ScIn2GaO6 [R3], -1% uniaxial strain along [1-100] by r2SCAN → calculated minimum direct band gap 3.272 eV
rhombohedral ordered Ge₀.₇₅Si₀.₂₅O₂ [R3̄], +2.4% biaxial strain in the (0001) plane, other dimensions held by PBEsol → calculated minimum direct band gap 1.096 eV
Cu2InGaSe4 [I-4] by PBE0 → calculated minimum direct band gap 1.683 eV
orthorhombic ordered Si₀.₅Ge₀.₅O₂ [Cmmm], -1.5% biaxial strain in the (001) plane by GW (G0W0 from PBE) → calculated minimum direct band gap 5.816 eV
CuAu-I Ga₀.₅Al₀.₅As by GW (G0W0 from PBE) → calculated minimum direct band gap 1.915 eV
high-temperature clinoenstatite (MgSiO₃), +2% uniaxial strain along [001] by PBE+D3(BJ) → calculated minimum direct band gap 4.572 eV [lab value: unstrained MgSiO3 (enstatite, Pbca): band gap = 8.8 eV (300 K, normal-incidence specular reflectance)]
cubic HfO₂, at 8 GPa by RPBE → calculated minimum direct band gap 3.957 eV [lab value: HfO2 (phase not stated) at ambient pressure: smallest direct gap = 5.9 eV]
β-TaNO [P2₁/c], -1.2% uniaxial strain along [001] by PBE0@PBE → calculated minimum direct band gap 4.111 eV [lab value: unstrained TaNO (P21/c): smallest direct gap = 2.67 eV (powder, optical)]
rhombohedral ordered Cd₀.₅Zn₀.₅Se [R3m] by PBEsol → calculated minimum direct band gap 0.600 eV [lab value: Cd0.5Zn0.5Se (alloy, F-43m): band gap = 2.1 eV (experimental value quoted from Adachi's 2009 compilation)]
cubic ordered Sc₀.₇₅In₀.₂₅N [Pm3̄m] by LDA → calculated minimum direct band gap 0.579 eV
spinel CdIn2Se4 [Fd-3m] by B3LYP (remark: doubtful: the step to a band edge, which was taken from another method's bands, may not hold here) → calculated minimum direct band gap 1.266 eV [lab value: CdIn2Se4 (β): smallest direct gap = 1.49 eV (300 K, unpolarized, absorption)]
orthorhombic PbTiBa₂O₆ [Amm2], +3.6% biaxial strain in the (100) plane by PBE0 → calculated minimum direct band gap 3.355 eV